Ti2VMoN2 in Imm2, +2% uniaxial strain along [010] / LDA / volume 11.5 Å^3/atom
GeBiSbSe4 in R3m / rVV10 / formation energy -0.29 eV per atom
Mg2Cd4S3Se3 in P3m1, under an applied pressure of 8 GPa / r2SCAN / hole effective mass mh* harmonically averaged over directions 0.461 m_0
bcc Al / PBEsol (remark: doubtful) / Fermi velocity averaged over the Fermi surface 16.08 10⁵ m/s
Ru3Ni3P4 in Pmm2 / PBE / net magnetic moment μ 0.01 Bohr magnetons per atom
NiHgAl4 in R-3m / LDA / calculated bandgap energy 0.00 eV
10H-ZnS in P63mc, +3% biaxial strain in the (10-10) plane, other dimensions held / PET-OMat-S (machine-learned potential) / strain energy 17.32 meV atom⁻¹ / half-trace of the in-plane stress tensor (compression negative) 4.280 GPa
FeSe, sheet, +0.8% biaxial strain in its plane / PBEsol (remark: doubtful) / electron work function 4.39 eV
NaCl-type TbAs / r2SCAN (remark: doubtful: the cell isn't fully relaxed) / volume 24.8 Å^3/atom; vs lab value: volume = 24.69 Å³/atom (diffraction)
VFeO3 in R32 / PBEsol / formation energy -1.78 eV per atom
BAl5P6 in Cm / HSE06@PBE / calculated bandgap energy 1.84 eV
Sc2InGaO6 in R3, uniaxial [1-100] strain of +3%, laterally clamped / PBEsol / effective mass of electrons 0.42 m_0